Simulation summary

Crystal; Case; experimental value; Functional; Volume [Å³ per atom]
hcp Cd; no spin; Cd (P63/mmc): volume 21.59 Å³/atom (diffraction); r²SCAN; 22.1